Simulation summary

With MACE-MPA-0 (machine-learned potential), we obtain for orthorhombic CuCa2O3 [Immm] a volume per atom of 12.9 A^3/atom. In experiments on CuCa2O3 (Immm), the volume is 12.56 Å³/atom (diffraction).